First-principles data

indium gallium selenide (In5GaSe6), freestanding sheet, biaxial in-plane strain ε = +4.8% by DFT (LDA) => ionization energy 5.87 eV
aluminum bismuth oxide (AlBiO4) in P3221 by mBJ => electron effective mass m* 0.82 m_0
La3Ni3Bi4 intermetallic in I-43d by DFT-PBE => formation energy per atom -0.65 eV/atom
alpha-AuTi3 by WC => average volume per atom 16.3 Å3/atom; vs lab value: volume = 17.83 Å³/atom (diffraction)
Ta2NbMoP4 in P3m1, +4.5% biaxial strain in the (0001) plane by DFT-PBEsol => electronic density of states near the Fermi level (within about 0.2 eV) 0.279 states/eV per atom, strain-induced change in total energy 52.55 meV/atom, mean in-plane stress σ∥ (positive = tensile) 11.82 GPa
magnesium metagermanate in I4/mcm, at a pressure of 7.5 GPa by DFT (LDA) (remark: doubtful) => hole effective mass (harmonic mean over directions) 2.075 m_0
In4Al2B2Sb3As5 in Amm2, +3.38% shear strain between [100] and [010] by MACE-MPA-0 (machine-learned potential) => strain-induced change in total energy 1.221 meV/atom, tangential stress 0.438 GPa
TiZrS2Se2, freestanding sheet by DFT-PBEsol (remark: doubtful) => electronic density of states near the Fermi level (within about 0.2 eV) 0.124 states/eV per atom